## Si (silicon) (space group No. 63)
GFN1-xTB (tight binding) results
ω_max(Γ) of the simulation cell: 439.6 cm-1

## AlB2-type titanium diboride, neutral v_{Ti} defect, B-rich environment, 24 atoms per supercell
DFT-PBE results
remark: doubtful: it includes the strain energy of another functional's geometry
E_form: 2.35 eV

## MoGeSi (space group I4mm), (110) surface, 6.9 Å film
DFT-PBEsol results
⟨dNN⟩: 2.566 angstrom
slab thickness d between the centres of the outermost atoms: 4.825 angstrom
minimum interatomic distance: 2.512 angstrom

## Ge9Sn2Si (space group Cm)
DFT-r2SCAN results
calculated energy band gap: 0.00 eV

## InGa2N3 (space group No. 156), Si_{Ga} defect (site 1 of 4), site fraction 1/12
DFT-PBE results
calculated largest eigenvalue gap in the neighborhood of the Fermi level: 0.288 eV
calculated ε(lowest unoccupied) − ε(highest occupied): 0.000 eV

## ordered GaP0.4As0.6(100) (space group No. 44), film 3.9 angstroms in thickness
HSE06@PBE results
calculated energy band gap: 2.33 eV
observed: bulk GaP0.4As0.6 (alloy, F-43m): band gap 1.91 eV (300 K)

## MgInAlO4 (space group No. 160), Zn_{Al} defect, site fraction 1/4
DFT-PBEsol results
net μ_spin per cell: 1 μB
largest single-site spin moment (m_max): 0.191 μB

## SnPbO2 (space group No. 99)
PBE+D3(BJ) results
G_Hill: 20.57 GPa
aggregate Young's modulus Y (VRH): 52.31 GPa
energy of mixing ΔE_mix (reference states: PbO and SnO, both in space group P4/nmm): -14.88 meV atom⁻¹

## TiRuO4 (space group No. 65)
SevenNet-l3i5 (machine-learned potential) results
formation energy: -1.95 eV per atom

## ordered In0.75Ga0.25N (space group No. 215)
revPBE results
remark: doubtful: it includes the strain energy of another functional's geometry
energy of mixing ΔE_mix (reference states: GaN and InN, both in space group F-43m): 29.21 meV atom⁻¹

## 1T-platinum diselenide, Cl_{Se} defect, site fraction 1/18
PET-OMAD-S (machine-learned potential) results
remark: doubtful: it includes the strain energy of another functional's geometry
energy of substitution: 0.41 eV

## KLiNb2Se4 (space group P-3m1), (11-20) surface, 7.0 Å film
DFT-PBEsol results
remark: doubtful: the gap is so narrow that the bands may be crossed or inverted
calculated energy band gap: 0.05 eV

## CoNi2Si6 (space group No. 164), Cu_{Ni} defect, doped with 25% copper
DFT-PBEsol results
density of electronic states g(E) within roughly 0.4 eV on either side of the Fermi level: 0.245 states/eV per atom

## Sn4As3 (space group R-3m), In substituting for Sn (3-fold site), 1 in 16
DFT-r2SCAN results
remark: doubtful: it includes the strain energy of another functional's geometry
energy of substitution: -0.15 eV

## Cd2ZnTe3(100) (space group No. 119), film 6.9 angstroms in thickness
DFT-PBE results
ionisation energy: 5.23 eV

## PdNi (space group R-3m), (11-20) surface, 6.6 Å film
DFT-PBE results
net magnetic moment μ: 0.54 μB per atom

## ordered In0.2Al0.8P(11-20) (space group No. 160), film 7.8 angstroms in thickness
DFT-PBEsol results
E_surf: 0.87 J/m²

## CsPbBrCl2 perovskite (space group No. 123)
LDA (VWN) results
remark: doubtful: it includes the strain energy of another functional's geometry
energy of mixing ΔE_mix (reference states: CsPbBr3 and CsPbCl3, both in space group Pm-3m): 1.579 meV atom⁻¹

## Sb3Ga3Se6Te2S, sheet
DFT-PBE results
remark: doubtful: it includes the strain energy of another functional's geometry
mixing energy relative to isostructural SbGaSe2Te and SbGaSe2S sheets: -4.267 meV atom⁻¹

## ordered Ba0.5Sr0.5F2 (space group No. 166)
PET-MAD-S 1.6 (machine-learned potential) results
lowest optical phonon frequency at Γ (imaginary shown as negative): 81.29 cm-1

## Ge2BiSb3Te8 (space group No. 6), neutral v_{Sb} defect (next to 3 Sb and 3 Te), vs. pure elements, 28 atoms/cell
AM05 results
remark: doubtful: it includes the strain energy of another functional's geometry
E_form: 0.80 eV

## ScAlO3 (space group R3c)
LAK results
remark: doubtful: it includes the strain energy of another functional's geometry
formation energy: -3.56 eV per atom

## AlSc4N5 (space group I4/m), (100) surface, 13.9 Å film
DFT-PBEsol results
E_surf: 1.82 J/m²

## InSb (indium antimonide), (110) face, film 6.9 angstroms in thickness
DFT-PBE results
E_vac − E_CBM: 4.41 eV
observed: electron affinity 4.59 eV (single crystal, (110) face, photoelectric threshold minus gap)

## ordered Sn0.5Ge0.5O2 (space group No. 65), Al_{Ge} defect, site fraction 1/4
DFT (LDA) results
remark: doubtful: it includes the strain energy of another functional's geometry
energy of substitution: -2.25 eV

## ordered Ge0.5Si2.5N4 (space group No. 166), O_{N} defect (next to 4 Si), site fraction 1/16
DFT-r2SCAN results
lattice parameter along the a axis: 5.537 angstrom
unit cell dimension c: 13.63 angstrom
average of the 4 shortest interatomic distances from the doping site: 1.977 angstrom
ΔV/V (per-atom volumes): 1.032 %

## PbSe (lead selenide), thin (001)-oriented layer, roughly 9 Å in thickness, outermost Pb sites occupied by Sr
MS2 results
E_vac − E_CBM: 2.72 eV

## CdHgS2 (space group R3m), (11-20) surface, 6.3 Å film
DFT-PBE results
calculated energy band gap: 1.30 eV

## costibite (cobalt antimony sulfide), (100) face, film 5.4 angstroms in thickness
DFT-PBEsol results
E_surf: 1.29 J/m²

## Zr4C3N (space group No. 166), S_{N} defect, site fraction 1/4
DFT-PBEsol results
density of electronic states g(E) within roughly 0.4 eV on either side of the Fermi level: 0.194 states/eV per atom

## cubic double perovskite Ba2CaMoO6(110), film 11.8 angstroms in thickness
DFT-PBE results
E_vac − E_CBM: 2.82 eV

## CsRbPdCl6 (space group F-43m)
MACE-MPA-0 (machine-learned potential) results
G_Hill: 5.43 GPa
aggregate Young's modulus Y (VRH): 13.57 GPa
ω_max(Γ) of the simulation cell: 311.1 cm-1
Poisson's ratio (Voigt–Reuss–Hill average): 0.249
speed of sound (longitudinal, polycrystalline): 2.287 km s⁻¹
speed of sound (shear waves, polycrystal): 1.321 km s⁻¹